DFT results

According to DFT-HSE06, ordered Pb$_{2}$SnSe$_{1.5}$Te$_{1.5}$ in P1 has a calculated largest spacing between adjacent energy levels near the Fermi level of 0.523 eV and a calculated gap between the highest occupied and lowest unoccupied levels of 0.523 eV.

At the DFT-r2SCAN level, a neutral zirconium monovacancy in ordered Hf$_{0.5}$Zr$_{0.5}$V$_{2}$ in F$\bar{4}$3m (24-atom cell) shows an average nearest-neighbor outward relaxation at the defect site of 0.111 Å and a maximum atomic displacement in the host lattice of 0.191 Å.

At the DFT-r2SCAN level, cubic CuCr$_{2}$O$_{4}$ shows a cell parameter a of 8.296 Å. As measured, CuCr2O4 (Fd-3m) has a = 8.35 Å (spinel).

According to DFT (LDA), a nanosheet of molybdenum telluride MoTe$_{2}$ in P$\bar{6}$m2 (2 layers) has an electron affinity χ of 4.11 eV. When MoTe2 (P63/mmc) is measured, the electron affinity is 4.14 eV (film, 5.6 nm, UPS valence edge combined with the Tauc gap).

According to DFT-HSE06, the intermetallic ScPdIn$_{2}$(0 0 1) surface in Cmcm (7.3 Å film) (remark: doubtful: it includes the strain energy of another functional's geometry) has a surface energy of 1.33 J m-2.

At the DFT-HSE06 level, the intermetallic CoAu$_{3}$Al$_{6}$(11$\bar{2}$0) surface in P3m1 (6.3 Å film) shows a calculated bandgap of 0.00 eV.

According to DFT-PBEsol, a neutral Ru vacancy (next to 7 Al, 1 P and 6 Ru) in Ru6Al5P in Immm (24-atom cell, from the pure elements) has a defect formation enthalpy ΔH$_{f}$ of 1.80 eV.

According to rVV10, Hf2ZrS4Te2 in P-3m1 has an average DOS within approximately ±0.4 eV of the Fermi level of 0.267 states/eV per atom.

At the DFT-r2SCAN level, the silver telluride Ag$_{2}$Te$_{3}$ in Immm shows a volume of 28.8 Å³ per atom.

At the DFT-HSE06 level, a (110)-oriented film of intermetallic Pt$_{4}$Pd$_{5}$Zn$_{4}$ (about 14 Å thick (on the ordered crystal's own axes)) shows a calculated bandgap of 0.00 eV.

According to BLYP, Hg substituting for In in YSc2InN4 in Imma (1 in 4) has a total spin magnetic moment of the cell of 1 Bohr magnetons and a largest atomic spin magnetic moment of 0.142 Bohr magnetons.

According to DFT-PBEsol, the CdGeO$_{3}$ perovskite(0 0 1) surface (10.5 Å film) has an electron affinity χ of 5.63 eV.

At the DFT-HSE06 level, Y3In3Se5S in Cm shows a calculated bandgap of 0.99 eV.

At the rev-vdW-DF2 level, a neutral palladium monovacancy (14-fold site) in lanthanum palladium germanide La$_{2}$Pd$_{5}$Ge$_{2}$ in P4/mmm (36-atom cell, from the pure elements) (remark: doubtful: it includes the strain energy of another functional's geometry) shows a defect formation enthalpy ΔH$_{f}$ of 1.81 eV.

According to DFT-r2SCAN, a neutral palladium monovacancy (site 3 of 5) in ordered Zr$_{0.25}$Ti$_{0.75}$Pd$_{3}$ in P4/mmm (32-atom cell, from the pure elements) has a defect formation enthalpy ΔH$_{f}$ of 2.28 eV.

According to DFT-HSE06, the SrSeO$_{3}$(0 0 1) surface in P2$_{1}$/m (12.5 Å film) has an ionization potential of 6.45 eV.